How well do first-principles methods describe Ag2ZnSiO4 (Pc)?

Volume. Calculations give 12.81 Å³/atom with WC, 13.1 Å³/atom with HSE12, 13.2 Å³/atom with MACE-MPA-0+D3(BJ) (machine-learned potential), 12.93 Å³/atom with r²SCANh, 12.98 Å³/atom with r2SCAN, 12.98 Å³/atom with PET-MAD-S 1.6 (machine-learned potential), 13.5 Å³/atom with PBE, 12.79 Å³/atom with PBEsol, 12.79 Å³/atom with r²SCAN+rVV10, 13.19 Å³/atom with HSE06, 12.85 Å³/atom with r²SCAN+D3(BJ)-ATM, 12.81 Å³/atom with PET-OMAD-S (machine-learned potential), 13.58 Å³/atom with SevenNet-0 (machine-learned potential) and 12.82 Å³/atom with SG4. Experiment gives 12.98 Å³/atom (diffraction).